At the MACE-MPA-0 (machine-learned potential) level, the hafnium tantalum niobium nitride HfTaNbN3 (space group I4mm, #107) shows a G_VRH of 112.5 GPa, a modulus of elasticity (Hill average) of 303.2 GPa, a C11 of 506.8 GPa, a C12 of 323.4 GPa, a C13 of 207.4 GPa and a C33 of 507.1 GPa.
According to DFT (PBEsol), cristobalite-type BPO4 (space group I-4) has a G_VRH of 59.66 GPa, a modulus of elasticity (Hill average) of 132.5 GPa, a C11 of 144.4 GPa, a C12 of -37.96 GPa and a C13 of 43.67 GPa.
In the lab, unstrained GeTe (R3m) shows a shear modulus of 23.4 GPa (ultrasonic pulse-echo time of flight) and a longitudinal speed of sound of 2.98 km/s (polycrystal, 300 K, resonant ultrasound). In the lab, unstrained GeTe (rhombohedral, R3m) shows a Young's modulus of 58.5 GPa (ceramic, 300 K, derived from ultrasonic sound velocities) and a Poisson's ratio of 0.25 (ceramic, 300 K, derived from ultrasonic sound velocities). At the DFT (PBEsol) level, α-GeTe (space group R3m) (-2% uniaxial strain along [1-100]) shows a G_VRH of 33.88 GPa, a modulus of elasticity (Hill average) of 81.28 GPa, a strain energy of 2.609 meV/atom, a stress along the uniaxial loading direction (positive for tension) of -1.577 GPa, a νH of 0.200 and a polycrystalline longitudinal sound velocity of 3.758 km s⁻¹.
At the PET-OMAD-S (machine-learned potential) level, the vanadium iron antimonide VFeSb (space group F-43m, #216) shows a G_VRH of 43.75 GPa, a modulus of elasticity (Hill average) of 120.2 GPa, a C11 of 270.7 GPa, a C12 of 103.5 GPa, a C44 of 27.48 GPa and a highest Γ-point phonon frequency of the simulation cell of 305.6 1/cm.
At the PET-OMat-S (machine-learned potential) level, TiMoN (space group P3m1) shows a G_VRH of 103.0 GPa, a modulus of elasticity (Hill average) of 267.8 GPa, a C11 of 412.0 GPa, a C12 of 106.7 GPa, a C13 of 147.7 GPa and a C33 of 384.4 GPa.
At the DFT (PBEsol) level, the cesium lanthanum sulfide CsLaS2 (space group R-3m, #166) shows a G_VRH of 21.95 GPa, a modulus of elasticity (Hill average) of 55.80 GPa, a C11 of 74.45 GPa, a C12 of 24.06 GPa and a C13 of 25.05 GPa.
According to PET-OMAD-S (machine-learned potential), Sn3SiO8 (space group Immm, #71) has a G_VRH of 91.58 GPa, a modulus of elasticity (Hill average) of 238.3 GPa, a highest Γ-point phonon frequency of the simulation cell of 795.9 1/cm, a ΔE_mix vs. P42/mnm SnO2 and P42/mnm SiO2 of 82.60 meV/atom, a νH of 0.301 and a polycrystalline longitudinal sound velocity of 7.079 km s⁻¹.
Experiment gives Na2S (Fm-3m) a C11 of 81.4 GPa (antifluorite), a C12 of 33.4 GPa (antifluorite) and a C44 of 21.3 GPa (antifluorite). At the DFT (PBEsol) level, antifluorite Na2S (space group Fm-3m) shows a G_VRH of 18.35 GPa, a modulus of elasticity (Hill average) of 45.63 GPa, a C11 of 55.41 GPa, a C12 of 16.69 GPa and a C44 of 17.71 GPa.